Calculated properties

r2SCAN meta-GGA gives monoclinic Cr₂GaC (space group C2/m) a magnetic moment of 1.1 μ_B/atom.
AM05 gives trigonal Y₃Sc₂GaN₆ (space group P3m1) (remark: doubtful: the gap is so narrow that the bands may be inverted) a direction-averaged hole mass mh (harmonic mean) of 0.558 m_0.
rev-vdW-DF2 gives orthorhombic Sc₂HfN (space group Immm) a DOS within ~0.2 eV of EF of 0.834 states/eV per atom and an average band velocity magnitude at EF of 2.745 10⁵ m/s.
DFT (PBEsol) predicts that monoclinic La₂Ag₃Cu (space group Cm) has a longitudinal sound speed in the polycrystalline material of 3.332 km/s, a transverse acoustic velocity vT in polycrystalline form of 1.406 km/s and a θD^el of 168.2 K.
DFT (PBEsol) gives monoclinic In₂O₃ (space group C2/m) (-3% uniaxial strain along [100]) a softest optical mode frequency at q = 0 (negative if unstable) of 58.24 cm⁻¹.
HSE06 hybrid DFT predicts that monoclinic CuAg₂C₃N₃S₃ (space group Cm) (+3.6% biaxial strain in the (001) plane) has an atomic volume of 23 Å^3/atom.
r2SCAN meta-GGA predicts that trigonal InPbSb (space group P3m1) has a highest zone-center phonon frequency of the computed cell of 123.4 cm⁻¹.
r2SCAN meta-GGA predicts that monoclinic Rb₆H₄IBr (space group C2/m) has a me* of 0.49 m_0.
r2SCAN meta-GGA gives BaCaPd4Zn4 (space group Cmmm) a DOS within ~0.4 eV of EF of 0.354 states/eV per atom, a polycrystalline shear modulus in the Voigt-Reuss-Hill approximation of 19.54 GPa, a VRH Young's modulus of 54.04 GPa, a highest zone-center phonon frequency of the computed cell of 198.9 cm⁻¹, a mixing enthalpy with respect to I4/mmm CaPd₂Zn₂ and I4/mmm BaPd₂Zn₂ of 15.56 meV/atom and a polycrystalline Poisson's ratio ν (Hill average) of 0.383.
r2SCAN+D3(BJ) predicts that delta-AuSn (+2.4% biaxial strain in the (0001) plane) (remark: doubtful) has a strain energy per atom of 13.60 meV/atom.
HSE06 hybrid DFT gives ZrPdIn2 (space group P4/mmm) a calculated band-gap energy of 0.0 eV.
HSE06 hybrid DFT gives tetragonal NbFePt₂ (space group P4/mmm) a softest optical mode frequency at q = 0 (negative if unstable) of 92.52 cm⁻¹.
DFT (PBEsol) gives trigonal InAl₂AsP₂ (space group P3m1) a direction-averaged hole mass mh (harmonic mean) of 0.249 m_0, a polycrystalline shear modulus in the Voigt-Reuss-Hill approximation of 38.11 GPa, a VRH Young's modulus of 97.69 GPa, a C11 of 132.9 GPa and a C12 of 49.45 GPa.
DFT-LDA gives trigonal SrMg₂AsP (space group P3m1) (1 + 1 superlattice) a direction-averaged hole mass mh (harmonic mean) of 0.298 m_0.
rVV10 predicts that orthorhombic SeO₂ (space group P2₁2₁2₁) has an atomic volume of 15 Å^3/atom. As measured, SeO2 (P42/mbc) has a volume of 14.58 Å³/atom (139 K, diffraction).
revTPSS predicts that tetragonal Pd₂AuZn₃ (space group P4/mmm) (remark: doubtful: it includes the strain energy of another functional's geometry) has a formation energy from the elements of -0.5 eV per atom.